{"compound": "Sr3CaHF7", "space_group": "Amm2", "system": "neutral F vacancy (site 2 of 5), 24-atom cell", "method": "HSE06@PBE", "calculated max. energy gap near EF [eV]": 3.476, "calculated electronic gap between occupied and empty levels [eV]": 1.551, "M_tot per cell [Bohr magnetons]": 1, "largest local spin magnetic moment μ_spin [Bohr magnetons]": 0.032}
{"compound": "GaAl4P5", "space_group": "No. 82", "system": "silicon atom occupying a phosphorus lattice site (next to 4 Al), 1 in 15", "method": "DFT-PBEsol", "calculated max. energy gap near EF [eV]": 1.190, "calculated electronic gap between occupied and empty levels [eV]": 0.000}
{"compound": "WSeTe", "system": "two-dimensional (2D) nanosheet", "method": "PBE0@PBE", "calculated max. energy gap near EF [eV]": 2.659, "calculated electronic gap between occupied and empty levels [eV]": 2.659}
{"compound": "hafnium oxide", "space_group": "No. 61", "system": "nitrogen atom occupying an oxygen lattice site (4-fold site), 1 in 32", "method": "DFT-PBEsol", "calculated max. energy gap near EF [eV]": 3.352, "calculated electronic gap between occupied and empty levels [eV]": 0.441, "measured": "undoped HfO2 (amorphous): band gap = 5.7 eV (electron energy loss spectroscopy)"}
{"compound": "Mg3ZnO4", "space_group": "No. 111", "system": "neutral missing zinc atom, under -1% of biaxial strain in the (001) plane, 32-atom cell", "method": "DFT-HSE06", "calculated max. energy gap near EF [eV]": 3.048, "calculated electronic gap between occupied and empty levels [eV]": 0.208, "M_tot per cell [Bohr magnetons]": 2, "largest local spin magnetic moment μ_spin [Bohr magnetons]": 0.385}
{"compound": "CdZn3S2Se2", "space_group": "Cm", "system": "In substituting for Zn (next to 4 Se), under +2.4% of biaxial strain in the (11-20) plane (on the ordered crystal's own axes), 1 in 12", "method": "DFT (LDA)", "calculated max. energy gap near EF [eV]": 0.725, "calculated electronic gap between occupied and empty levels [eV]": 0.000}
{"compound": "cadmium gallate spinel", "method": "HSE06@PBE", "calculated max. energy gap near EF [eV]": 3.256, "calculated electronic gap between occupied and empty levels [eV]": 3.256, "measured": "band gap = 3.5 eV (powder, diffuse reflectance)"}
{"compound": "Mg4GeSiO8", "space_group": "No. 156", "method": "PW91", "calculated max. energy gap near EF [eV]": 3.762, "calculated electronic gap between occupied and empty levels [eV]": 3.762}
{"compound": "Rb2O6IBr", "space_group": "No. 160", "system": "nitrogen atom occupying an oxygen lattice site (next to 1 I), 4.17% N", "method": "DFT (LDA)", "calculated max. energy gap near EF [eV]": 2.026, "calculated electronic gap between occupied and empty levels [eV]": 0.142}
{"compound": "HfZrO4", "space_group": "Pmmn", "system": "neutral Hf-on-Zr antisite, 48-atom cell", "method": "DFT-HSE06", "calculated max. energy gap near EF [eV]": 5.877, "calculated electronic gap between occupied and empty levels [eV]": 5.877}
{"compound": "X1-lanthanum oxyorthosilicate", "system": "antimony atom occupying a silicon lattice site, 1 in 4", "method": "DFT-PBE", "calculated max. energy gap near EF [eV]": 2.266, "calculated electronic gap between occupied and empty levels [eV]": 0.574, "measured": "La2SiO5 (P21/c): optical gap = 4.94 eV (undoped, indirect Tauc plot, diffuse reflectance)"}
{"compound": "scheelite-type CaZnF4", "system": "neutral missing zinc atom, 24-atom cell", "method": "DFT (LDA)", "calculated max. energy gap near EF [eV]": 5.480, "calculated electronic gap between occupied and empty levels [eV]": 0.025}
{"compound": "GaAl2P3", "space_group": "No. 8", "system": "zinc atom occupying a gallium lattice site (site 2 of 2), 25% Zn", "method": "DFT (LDA)", "calculated max. energy gap near EF [eV]": 1.468, "calculated electronic gap between occupied and empty levels [eV]": 0.000}
{"compound": "Si5GeN8", "space_group": "Pm", "method": "RPBE+D3", "calculated max. energy gap near EF [eV]": 3.999, "calculated electronic gap between occupied and empty levels [eV]": 3.999}
{"compound": "beta-TaNO", "space_group": "No. 14", "system": "fluorine atom occupying an oxygen lattice site, 1 in 8", "method": "DFT-r2SCAN", "calculated max. energy gap near EF [eV]": 2.237, "calculated electronic gap between occupied and empty levels [eV]": 0.000, "measured": "undoped TaNO (P21/c): band gap = 2.4 eV (powder, metal-loaded photocatalyst)"}
{"compound": "K4NaCl5", "space_group": "No. 12", "method": "PBE+D3(BJ)", "calculated max. energy gap near EF [eV]": 5.207, "calculated electronic gap between occupied and empty levels [eV]": 5.207}
{"compound": "In2GaAlN4", "space_group": "No. 121", "system": "neutral missing nitrogen atom, 32-atom cell", "method": "DFT-PBE", "calculated max. energy gap near EF [eV]": 1.274, "calculated electronic gap between occupied and empty levels [eV]": 0.000}
{"compound": "Al4PAs3", "space_group": "No. 38", "system": "neutral missing aluminum atom (next to 4 As), 64-atom cell", "method": "DFT-PBE", "remark": "doubtful: the moment doesn't fit the electron count, so bands are partly filled on this k-mesh", "calculated max. energy gap near EF [eV]": 1.026, "calculated electronic gap between occupied and empty levels [eV]": 0.000}
{"compound": "Na4HgP2", "space_group": "No. 166", "system": "neutral phosphorus self-interstitial, 28-atom cell", "method": "HSE06@PBE", "calculated max. energy gap near EF [eV]": 0.888, "calculated electronic gap between occupied and empty levels [eV]": 0.888, "M_tot per cell [Bohr magnetons]": 1, "largest local spin magnetic moment μ_spin [Bohr magnetons]": 0.146}
{"compound": "Cu2InAlO4", "space_group": "No. 2", "system": "germanium atom occupying an aluminum lattice site, 1 in 4", "method": "WC", "calculated max. energy gap near EF [eV]": 0.349, "calculated electronic gap between occupied and empty levels [eV]": 0.000}
{"compound": "AlGaMgO4", "space_group": "No. 160", "method": "PBE0@PBE", "calculated max. energy gap near EF [eV]": 5.356, "calculated electronic gap between occupied and empty levels [eV]": 5.356}
{"compound": "WMoO6", "space_group": "Pc", "system": "V substituting for W, 1 in 4", "method": "DFT-PBEsol", "remark": "doubtful: the cells may differ in a second way, such as a distortion that only some of them made, so their differences needn't come from the stated change", "calculated max. energy gap near EF [eV]": 1.302}
{"compound": "AlBP2", "space_group": "P-4m2", "method": "HSEsol", "calculated max. energy gap near EF [eV]": 1.276, "calculated electronic gap between occupied and empty levels [eV]": 1.276}
{"compound": "zinc metavanadate", "space_group": "No. 5", "method": "AM05", "calculated max. energy gap near EF [eV]": 2.560, "calculated electronic gap between occupied and empty levels [eV]": 2.560, "measured": "optical gap = 2.09 eV (from a Tauc plot for an indirect gap, at an unstated temperature, by diffuse reflectance, on a powder)"}